DFT results

Bi₂BrClO₂ (space group Imma), ultrathin sheet, 2-layer stack by r²SCAN+D3(BJ) => cleaving energy 0.35 J/m2
InCrO₃ (indium chromium oxide) (space group R3c) by PBEsol => cell length a 5.258 Å, cell parameter along the c axis 13.62 Å
KAgO (space group I4/mmm) by PBEsol => mass per unit volume 4.185 g/cm³, average nearest-neighbor distance ⟨dNN⟩ 2.244 Å, cell length a 9.753 Å, cell parameter along the c axis 5.437 Å, mean separation ⟨d⟩ between potassium and its 4 closest neighbors 2.695 Å [expt.: a = 9.925, c = 5.458 Å (diffraction); KAgO (tetragonal, I-4): density = 4.01 g/cm³ (directly measured density)]
rock salt LaTe(1 1 0) surface (space group Fm-3m), 11.3 Å slab by r2SCAN (remark: doubtful) => mean density of states in a window of roughly ±0.2 eV centred on EF 0.869 states/eV per atom
AsFeOsSb₃ (space group Pm) by r2SCAN => mean density of states in a window of roughly ±0.4 eV centred on EF 0.261 states/eV per atom
In2GaAl2As5 (space group R3m) by PET-OMAD-S (machine-learned potential) => G_VRH 29.90 GPa, E_Hill 76.93 GPa, stiffness matrix element C11 105.6 GPa, stiffness matrix element C12 39.84 GPa, stiffness matrix element C13 33.07 GPa, stiffness matrix element C33 117.3 GPa
ZrRuO₄ (zirconium ruthenium oxide) (space group Cmmm), neutral vacant Ru site (VRu), supercell of 24 atoms by r2SCAN (remark: doubtful: the moment doesn't fit the electron count, so bands are partly filled on this k-mesh) => calculated energy gap between occupied and unoccupied states 0.000 eV
MgZnSe₂ (magnesium zinc selenide) (space group P3m1), In dopant on a Zn site (InZn), site fraction 1/9 by r2SCAN (remark: doubtful: the moment doesn't fit the electron count, so bands are partly filled on this k-mesh) => total spin moment per cell 0.500 μ_B, largest local magnetic moment (spin contribution) 0.107 μ_B
O₄SiSn(1 0 0) surface (space group P-42₁m), 11.3 Å slab by PBE+D3 => ionization potential (IP) 7.50 eV
Cd₅STe₄ (space group Cm) by r2SCAN => cell length a 7.870 Å, lattice parameter b 4.543 Å, cell parameter along the c axis 18.74 Å
CoAgGe₂ (cobalt silver germanide) (space group Pmc2₁) by PBE (remark: doubtful: it includes the strain energy of another functional's geometry) => enthalpy of formation 0.01 eV per atom
Se₇TeW₄ (space group P3m1), neutral vacant W site (VW) (site 3 of 4), supercell of 36 atoms by LDA (remark: doubtful) => total spin moment per cell 0.177 μ_B, largest local magnetic moment (spin contribution) 0.028 μ_B